Simulation summary

PBEsol+D3(BJ) gives a (010)-oriented surface of Al₂BAs₃ (Imm2, no. 44) (11.4 Å film) an ionization energy of 4.62 eV. DFT (LDA) gives the (010) surface of CoMnS3 (P21/m) (9.8 Å film) (remark: doubtful) a WF of 5.33 eV. DFT-r2SCAN predicts that SnZrNb₂S₈ (P2/m, no. 10) has an electronic DOS in a window of about ±0.4 eV centered on the Fermi energy of 0.424 states/eV per atom. optB88-vdW predicts that a (010) film of Nb₃WMo₂ (about 8 Å thick ({100} on the underlying tetragonal axes), with Re for the outermost Mo) has an electronic DOS in a window of about ±0.2 eV centered on the Fermi energy of 1.067 states/eV per atom. DFT-HSE06 gives a Zr dopant on a Co site in C15 NbCo₂ (Fd-3m, no. 227) (25% Zr) an electronic DOS in a window of about ±0.4 eV centered on the Fermi energy of 0.616 states/eV per atom. HISS predicts that a (100)-oriented surface of ScGe₂ (Cmcm, no. 63) (3.9 Å film) has an electronic DOS in a window of about ±0.2 eV centered on the Fermi energy of 0.679 states/eV per atom. DFT-HSE06 gives W substituting for Ta in Bi3TaO7 (C2221) (1 in 4) a theoretical largest gap near EF of 1.826 eV, a theoretical energy separation between the highest filled and lowest empty states of 1.242 eV and a total magnetization of the cell of 1 μB. DFT-PBEsol gives a W dopant on a Zn site in ZnTe (P6₄22, no. 181) (1 in 12) (remark: doubtful: the moment doesn't fit the electron count, so bands are partly filled on this k-mesh) a theoretical energy separation between the highest filled and lowest empty states of 0.000 eV. BEEF-vdW gives the (100) surface of CoPdSi (P4/nmm) (10.5 Å film) a WF of 4.87 eV. MACE-MPA-0 (machine-learned potential) predicts that the (100) surface of Mg2Pd3As2 (C2/m) (9.5 Å film) has an E_surf of 0.64 J/m2. DFT-PBEsol gives a neutral Nb-on-Co antisite in Heusler NbCo2Al (Fm-3m) (32-atom cell) an average outward displacement of the defect's nearest neighbors of 0.063 angstrom and a largest displacement magnitude among host-lattice atoms of 0.070 angstrom. OFR2 predicts that a neutral vacancy on the Hf sublattice (13-fold site) in Co₂Hf₃Si₄ (C2/m, no. 12) (27-atom cell, from the pure elements) (remark: doubtful: it includes the strain energy of another functional's geometry) has a formation energy E_f of 3.14 eV. DFT-r2SCAN gives MgMnRhPt (F-43m, no. 216) (remark: doubtful: it includes the strain energy of another functional's geometry) a formation enthalpy of -0.67 eV per atom. DFT-r2SCAN predicts that RbNaCdO₂ (C2/c, no. 15) has a hole effective mass (harmonic mean over directions) of 1.393 m_0. DFT-HSE06 gives a (110)-oriented surface of IrNiO₄ (I4₁md, no. 109) (8.8 Å film) a net magnetic moment μ of 0.17 μB per atom. DFT-r2SCAN predicts that a (110)-oriented surface of AuInSn (F-43m, no. 216) (7.0 Å film) has an E_surf of 0.60 J/m2. DFT-HSE06 gives Cs₂Fe₄Sb₃P (Amm2, no. 38) a theoretical band-gap energy of 0.00 eV. r2SCANh predicts that K₂Na₂SeTe (P4mm, no. 99) has a theoretical largest gap near EF of 2.996 eV and a theoretical energy separation between the highest filled and lowest empty states of 2.996 eV. DFT-r2SCAN gives an I dopant on a S site (site 2 of 3) in gamma-Li₃PS₄ (1 in 16) a substitution energy of 1.30 eV. PET-OMat-S (machine-learned potential) predicts that an As dopant on a Sn site in K₂NbSnO₆ (Fm-3m, no. 225) (1 in 4) has a substitution energy of 0.58 eV. DFT-HSE06 gives Nb substituting for Pa in PaO2 (Fm-3m) (1 in 8) a substitution energy of 4.01 eV. DFT-HSE06 gives scheelite-type ScVO₄ a theoretical band-gap energy of 4.11 eV. In the lab, ScVO4 (I41/amd) shows an optical gap of 3.49 eV (77 K, lowest band of the luminescence excitation spectrum). DFT-PBEsol gives Sr₂Ca₂Pt₂Pd (R3m, no. 160) an electronic DOS in a window of about ±0.4 eV centered on the Fermi energy of 0.314 states/eV per atom, an isotropic shear modulus μ (Hill approximation) of 21.71 GPa, a Hill Young's modulus EH of 57.09 GPa, a maximum phonon frequency at Γ (simulation cell) of 185.6 1/cm, a mixing energy relative to Ca₄Pt₂Pd and Sr₄Pt₂Pd in the R-3m structure of 20.86 meV atom⁻¹ and a Voigt-Reuss-Hill Poisson ratio ν_VRH of 0.315. DFT-r2SCAN predicts that a (101)-oriented surface of Sr₃Au₂Sn (P4/mmm, no. 123) (10.8 Å film) has a mean nearest-neighbour distance of 3.219 angstrom, a separation of the film's two opposite outermost atomic planes of 9.332 angstrom and a shortest interatomic distance of 3.099 angstrom.